{"formula": "Ta2WS2Se4", "sg": "P3m1", "xc": "r2SCAN+D3(BJ)", "V/N [Å^3/atom]": 21}
{"formula": "intermetallic FePt5", "sg": "No. 65", "case": "↑↓↑↓ spin stacking of (001) planes", "xc": "GGA-PBEsol", "total magnetic moment per atom [μ_B/atom]": 0.0}
{"formula": "barium chromium oxide BaCr3O4", "sg": "No. 65", "case": "constrained to the BaMn3O4 lattice", "xc": "GGA-PBEsol", "total magnetic moment per atom [μ_B/atom]": 1.3}
{"formula": "lanthanum yttrium indium sulfide La2YIn3S6", "sg": "No. 12", "xc": "mBJ", "remark": "doubtful", "effective mass of electrons [m_e]": 3.15}
{"formula": "VCd3", "sg": "Pm-3m", "case": "-1% uniaxial strain along [110]", "xc": "AM05", "remark": "not the ground state", "calculated VBM–CBM gap [eV]": 0.0}
{"formula": "C6H12N2PdS4", "sg": "No. 2", "case": "-3% biaxial strain parallel to (100), zero out-of-plane strain", "xc": "r2SCAN+D3(BJ)", "hole eff. mass (directional harmonic avg.) [m_e]": 2.304, "ΔE vs. the undeformed cell [meV atom⁻¹]": 2.859, "⟨σ_∥⟩ (tension positive) [GPa]": -1.593}
{"formula": "strontium telluride SrTe3", "sg": "No. 113", "case": "at a pressure of 0.5 GPa", "xc": "r2SCANh", "calculated minimum direct band gap [eV]": 1.587}
{"formula": "HfZrSe4", "sg": "P2/m", "xc": "HSE", "calculated minimum direct band gap [eV]": 1.267}
{"formula": "Rb2SI4", "sg": "I4/mmm", "xc": "r²SCAN", "elastic constant C33 [GPa]": 14.82, "elastic constant C44 [GPa]": 5.19, "Poisson's ratio (Voigt–Reuss–Hill average)": 0.258, "longitudinal wave velocity of the polycrystalline aggregate [km s⁻¹]": 2.080, "shear sound speed (polycrystalline) [km s⁻¹]": 1.188, "elastic Debye temperature θ_D [K]": 109.2}
{"formula": "CS2", "sg": "No. 64", "case": "(001)-plane biaxial strain: -2.4%", "xc": "HSE06+D3", "energy at which optical absorption first reaches 10 per micrometre [eV]": 4.337, "reflectance at 589 nm [%]": 11.49, "refractive index at 589 nm": 2.026, "k at 589 nm": 0.000, "refractive index at 193 nm": 0.068, "k at 193 nm": 0.597}
{"formula": "C34H24S2", "sg": "No. 15", "experiment": "volume = 10.10 Å³/atom (93 K, diffraction)", "xc": "HSE06+D3(BJ)", "V/N [Å^3/atom]": 10}
{"formula": "calcium indium bromide CaInBr3", "sg": "No. 62", "xc": "LDA", "E_f [eV per atom]": -1.8}
{"formula": "ordered Rb1.5Na0.5AuSb", "sg": "No. 6", "xc": "SevenNet-0 (machine-learned potential)", "remark": "doubtful: it relaxed to a cell whose proportions differ from the given one's by over 8%", "lowest Γ-point phonon frequency excluding acoustic modes (imaginary reported as negative) [1/cm]": 26.64}
{"formula": "magnesium cadmium tin selenide MgCd2SnSe4", "sg": "No. 44", "xc": "LDA", "electronic density of states near the Fermi level (within about 0.2 eV) [states/eV per atom]": 0.167}
{"formula": "intermetallic CaPtGa6", "sg": "No. 123", "xc": "r²SCAN", "V/N [Å^3/atom]": 19}
{"formula": "yttrium tin telluride Y2SnTe4", "sg": "No. 8", "xc": "TASK", "calculated VBM–CBM gap [eV]": 1.4}
{"formula": "ordered In0.25Ga0.75P0.25Sb0.75", "sg": "No. 38", "xc": "HSE", "calculated VBM–CBM gap [eV]": 0.6}
{"formula": "iron magnesium selenide FeMgSe", "sg": "No. 164", "xc": "r2SCAN+D3(BJ)", "electronic density of states near the Fermi level (within about 0.2 eV) [states/eV per atom]": 0.405, "spin polarization ratio near the Fermi energy [%]": -22.57, "maximum spin magnetic moment on a single atom [μ_B]": 2.744}
{"formula": "intermetallic Au2AgCo2Zn2", "sg": "No. 12", "xc": "r²SCAN", "bulk elastic modulus [GPa]": 135}
{"formula": "Ge2S3H2", "sg": "No. 148", "case": "(0001)-plane biaxial strain: +1.5%", "xc": "HSE06+D3", "a-axis lattice constant [Å]": 9.996, "lattice parameter c [Å]": 21.48, "theoretical density [g/cc]": 2.610, "mean nearest-neighbour (NN) spacing [Å]": 1.820, "d_min(H–first shell) [Å]": 1.519, "longest H–neighbour distance in the first coordination sphere [Å]": 1.527}
{"formula": "scandium indium oxide ScInO3", "sg": "No. 10", "xc": "GGA-PBEsol", "effective mass of electrons [m_e]": 0.56}
{"formula": "intermetallic MnPtZn2", "sg": "No. 139", "case": "at a pressure of 3 GPa", "xc": "HSE", "total magnetic moment per atom [μ_B/atom]": 1.1}
{"formula": "intermetallic PdNiInSn", "sg": "No. 99", "xc": "SCAN", "electronic density of states near the Fermi level (within about 0.2 eV) [states/eV per atom]": 0.370, "mean Fermi speed [10⁵ m/s]": 6.688}
{"formula": "In6AlN5Sb2", "sg": "No. 160", "xc": "AM05", "electronic density of states near the Fermi level (within about 0.4 eV) [states/eV per atom]": 0.197}
{"formula": "intermetallic Ti5Ta4Pt", "sg": "No. 123", "xc": "EAM (force field)", "modulus of rigidity (Hill average) [GPa]": 48.26, "Young's modulus (Voigt–Reuss–Hill average) [GPa]": 131.2, "elastic constant C11 [GPa]": 182.2, "elastic constant C12 [GPa]": 142.3, "elastic constant C13 [GPa]": 142.6, "elastic constant C33 [GPa]": 183.4}
{"formula": "intermetallic Ni3Sn4", "sg": "No. 12", "case": "-3.6% strain along the [100] axis, no transverse cell relaxation", "experiment": "unstrained Ni3Sn4 (C2/m): band gap = 0 eV (metallic, no gap)", "xc": "HSE", "calculated VBM–CBM gap [eV]": 0.0}
{"formula": "intermetallic TaCoIrAl5", "sg": "No. 25", "xc": "r²SCAN", "electronic density of states near the Fermi level (within about 0.2 eV) [states/eV per atom]": 0.460, "modulus of rigidity (Hill average) [GPa]": 87.53, "Young's modulus (Voigt–Reuss–Hill average) [GPa]": 223.0, "Poisson's ratio (Voigt–Reuss–Hill average)": 0.274, "longitudinal wave velocity of the polycrystalline aggregate [km s⁻¹]": 5.831, "shear sound speed (polycrystalline) [km s⁻¹]": 3.255}
{"formula": "Ba2Pt4GeSb3", "sg": "No. 115", "case": "(110)-plane biaxial strain: +1.6%", "xc": "r²SCAN", "remark": "doubtful", "electronic density of states near the Fermi level (within about 0.2 eV) [states/eV per atom]": 0.542}
{"formula": "Zr2Au4Ga3", "sg": "C2/m", "xc": "GGA-PBEsol", "remark": "doubtful: it relaxed to a cell whose proportions differ from the given one's by over 8%", "E_f [eV per atom]": -0.4}
{"formula": "ordered InTe0.25Se0.5S0.25", "sg": "No. 156", "xc": "r2SCAN+D3(BJ)", "V/N [Å^3/atom]": 30}
{"formula": "PdCu4In", "sg": "F-43m", "xc": "GGA-PBEsol", "E_f [eV per atom]": -0.1}
{"formula": "BaNiTe2O8", "sg": "R-3", "xc": "LAK", "E_f [eV per atom]": -1.5}